Calculated properties

Compound	Symmetry	System	Method	Remark	Calculated bandgap [eV]	experiment
Ga4PAs3	Amm2	+3% biaxial strain in the (001) plane	DFT (LDA)	doubtful: the gap is so narrow that the bands may be crossed or inverted	0.12	Ga4PAs3 (alloy, F-43m): band gap = 1.72 eV (film, photoluminescence)
Ga5AlP6	C222	-1.2% biaxial strain in the (001) plane	HSE06@PBE	-	2.15	-
Mo3InTe3	P63/m	-0.5% biaxial strain in the (11-20) plane	DFT (PBE)	-	0.00	unstrained Mo3InTe3 (P63/m): band gap = 0 eV (a metal, no gap)
BaCaTi2O6	Fm-3m	+1.5% biaxial strain in the (111) plane, other dimensions held	r2SCAN+SOC	-	2.12	-
LaLuTa2O8	C2	-1% biaxial strain in the (001) plane	HSE06@PBE	-	5.86	-
Cs2AgGaCl6	P-3m1	+1.6% uniaxial strain along [0001]	SCAN	-	2.75	-
Pb2ZrNbO6	P4/mmm	at 5 GPa	DFT (PBEsol)	-	0.00	-
Ni2Cu3Al3	P-6m2	-	DFT (PBEsol)	-	0.00	-
BaMg2P2	P-3m1	+1.2% biaxial strain in the (10-10) plane	GW (G0W0 from LDA)	-	1.86	-
Mg2LaTe3F	P-6m2	+2.4% biaxial strain in the (0001) plane, other dimensions held	PBE0@PBE	-	3.33	-
2H-WSe2	P63/mmc	-3.6% uniaxial strain along [0001], other dimensions held	B3LYP	-	1.63	unstrained WSe2 (P63/mmc): band gap = 1.2 eV (indirect)
K2SnCl6	P21/c	-	HSEsol	-	4.19	-
Ba2ZrSnO6	P4/mmm	-2.4% biaxial strain in the (001) plane	DFT (PBEsol)	-	2.55	unstrained BaZr0.5Sn0.5O3 (alloy, Pm-3m): band gap = 4.2 eV (UV-vis diffuse reflectance at room temperature)
In6P5As	C222	+3% biaxial strain in the (001) plane	revPBE	-	0.27	-
HfSSe	-	two-dimensional structure	DFT (r2SCAN)	-	1.07	-
W2Mo2S3Se5	P3m1	-1% biaxial strain in the (0001) plane	HSE06@PBE	-	1.06	-
AgBiNF	P3m1	-	hybrid DFT (HSE06)	-	1.85	-
Au3Ag3Sn2	Amm2	-3.6% biaxial strain in the (001) plane	vdW-DF-cx	-	0.00	-
rock salt lanthanum antimonide	-	-	r2SCAN+rVV10	-	0.00	band gap = 0 eV (NaCl type, a metal, no gap)
silicon carbide	P3m1	-	DFT (PBE)	-	1.75	SiC (α, P63mc): band gap = 3.03 eV
Hg5Se4Te	I-4m2	+0.5% uniaxial strain along [100]	optB88-vdW	-	0.00	-
InGaN2	Cm	-	PBE0@PBE	-	2.12	In0.5Ga0.5N (alloy, wurtzite, P63mc): band gap = 1.75 eV (film, 295 K, optical absorption)
CsKH6SnO6	R3	+3% biaxial strain in the (0001) plane	HSE06@PBE	-	5.40	-
ZrSnS4	I-4	-	PBE0@PBE	-	3.16	-